First-principles data

Q: What does DFT-PBEsol give for Ga3NiSr (space group I4mm)?
A: The resistivity times mean free path, ρλ (in the basal plane) is 10.30 10⁻¹⁶ Ω m², the resistivity times mean free path, ρλ (along c) is 13.53 10⁻¹⁶ Ω m², the Poisson's ratio (Hill average) is 0.288, the longitudinal speed of sound in a polycrystal is 4.380 km/s, the transverse speed of sound in a polycrystal is 2.390 km/s and the elastic Debye temperature is 298.8 K.

Q: What does DFT-PBEsol give for K3P (space group P63/mmc) ((0001) biaxial strain, ε_∥ = +3.6%, ε_⊥ = 0)?
A: The energy relative to the unstrained cell is 9.952 meV/atom and the mean in-plane stress, positive in tension is 1.207 GPa.

Q: What does SevenNet-0 (machine-learned potential) give for ZnInAsO (space group R-3m) (remark: without LO-TO splitting)?
A: The top optical phonon is 427 cm-1.

As measured, unstrained SrCO3 (Pnma) has a highest zone-centre phonon of 1546 cm⁻¹ (298 K, Raman spectroscopy).
Q: What does DFT-PBEsol give for SrCO3 (space group R3m) (+2% strain along the [1-100] axis, no transverse cell relaxation) (remark: without LO-TO splitting)?
A: The top optical phonon is 1422 cm-1.

Q: What does r²SCANh give for CsKAs2O4 (space group C2)?
A: The computed smallest direct gap is 3.852 eV.

Task: estimate the HSE06+D3(BJ) result for Ti3S2Se4 (space group P-3m1).
Answer: energy of formation -1.38 eV/atom

Q: What does DFT-HSE06 give for PbCd3S4 (space group Cm)?
A: The mean distance from the S site to its first shell of neighbours is 2.611 Å.

Q: What does DFT-PBEsol give for CuCsI2 (space group P4/nmm)?
A: The computed smallest direct gap is 0.816 eV.